PBEsol predicts that orthorhombic Ni3Se2 (space group Cmcm, no. 63) has an electronic density of states near the Fermi level (within about 0.2 eV) of 0.778 states/eV per atom.

SCAN predicts that monoclinic CaAgAsS4 (space group C2, no. 5) (remark: doubtful: it includes the strain energy of another functional's geometry) has a total energy minus that of the I-4 configuration in which 100% of pairs are unlike of -31.71 meV/atom.

PET-MAD-S 1.6 (machine-learned potential) gives HgZn3S3Te (space group R3m) a lowest optical phonon frequency at Γ (imaginary shown as negative) of 18.47 cm⁻¹.

HSE06 predicts that orthorhombic Li2MgBr4 (space group Cmmm, no. 65) ([010] axis strained uniaxially by -0.8%) has a calculated lowest direct bandgap of 5.838 eV, a ΔE vs. the undeformed cell of 0.131 meV/atom and a longitudinal stress in uniaxial tension (+) or compression (−) of -0.214 GPa.

vdW-DF-cx predicts that Ni5CuIn4 (space group P4/mmm) (remark: doubtful: it includes the strain energy of another functional's geometry) has a ΔE_f of -0.04 eV/atom.

MS2 predicts that Pb (space group Im-3m) (+1% uniaxial strain along [001], other dimensions held) has an electronic density of states near the Fermi level (within about 0.2 eV) of 0.592 states/eV per atom and a mean Fermi velocity ⟨v_F⟩ of 13.23 10⁵ m/s.

Experimentally, ZnS (hexagonal, P63mc) has a density of 4.087 g/cm³ (298 K). PBEsol gives tetragonal ZnS (space group P4_2/mnm, no. 136) a density ρ of 3.991 g/cm³, a mean nearest-neighbour distance of 2.296 Å, a length of lattice vector a of 6.523 Å, a unit cell dimension c of 3.811 Å and a mean Zn-site bond distance (CN = 4) of 2.327 Å.

r2SCAN+rVV10 predicts that monoclinic Mo5Ru3Ni2 (space group Cm, no. 8) (at a pressure of 2.5 GPa) has a cell volume per atom of 13.8 Å³ per atom.

PBEsol+SOC predicts that trigonal Eu2H3Cl (space group P-3m1, no. 164) has a largest local spin magnetic moment μ_spin of 6.583 μB and a largest magnitude of the atomic orbital moment μ_L of 0.114 μB.

r2SCAN gives rhombohedral CdTlSbS (space group R3m, no. 160) a ΔE_f of -0.25 eV/atom.

SCAN predicts that Nb3Co2NiSi3 (space group P3m1) (+2% uniaxial strain along [0001]) has an electronic density of states near the Fermi level (within about 0.2 eV) of 0.321 states/eV per atom, a ΔE vs. the undeformed cell of 3.558 meV/atom and a longitudinal stress in uniaxial tension (+) or compression (−) of 3.725 GPa.

Experimentally, CoCr0.25Ga0.75 (alloy) at ambient pressure has a saturation moment per atom of 0.35 μB (0 K, quenched, bulk magnetic measurements). HISS predicts that tetragonal CrCo4Ga3 (space group P4/mmm, no. 123) (at a pressure of 16 GPa) has a magnetic moment per atom of 0.71 μB per atom.

PET-OMat-S (machine-learned potential) predicts that rhombohedral In2NSb (space group R3m, no. 160) has a cell volume per atom of 24.6 Å³ per atom.

HISS predicts that tetragonal Zr5Se4 (space group I4/m, no. 87) has a calculated energy gap of 0.00 eV.

LDA gives tetragonal Na2AlH5 (space group P4/mmm, no. 123) (+3.6% biaxial strain parallel to (110), zero out-of-plane strain) a calculated lowest direct bandgap of 1.651 eV.

PET-OMat-S (machine-learned potential) predicts that orthorhombic LaIrGa2 (space group Cmcm, no. 63) (remark: without LO-TO splitting) has a highest optical phonon frequency at Γ of 211 cm⁻¹.

r2SCAN gives Ag3TlZrS4 (space group P-43m) a cell volume per atom of 27.4 Å³ per atom.

HISS gives C4H10N2O4 (space group Pccn) (+1% biaxial strain in the (010) plane) a calculated energy gap of 7.93 eV.

r2SCAN+SOC gives Ta2Ge (space group I4/mmm) (on the lattice of Ta2Sn) an electronic density of states near the Fermi level (within about 0.2 eV) of 0.411 states/eV per atom and a mean Fermi velocity ⟨v_F⟩ of 5.335 10⁵ m/s.

r2SCAN predicts that SrCaPt6Ga4 (space group P6/mmm) has a cell volume per atom of 18.1 Å³ per atom.

r2SCAN predicts that trigonal WRe2S2Se2Te2 (space group P3m1, no. 156) (remark: doubtful: it includes the strain energy of another functional's geometry) has a ΔE_f of -0.23 eV/atom.

When unstrained Nb3Au2 (I4/mmm) is measured, the volume is 17.34 Å³/atom (diffraction). PET-OMAD-S (machine-learned potential) gives tetragonal Nb3Au2 (space group I4/mmm, no. 139) ([001] axis strained uniaxially by +3%) a cell volume per atom of 17.4 Å³ per atom.

HISS predicts that triclinic C4H6Cl10Ge4 (space group P-1, no. 2) ([010] axis strained uniaxially by +1%) has a calculated lowest direct bandgap of 6.012 eV.

B3LYP gives rhombohedral Lu3AlO6 (space group R3, no. 146) (at a pressure of 9 GPa) a calculated energy gap of 6.58 eV.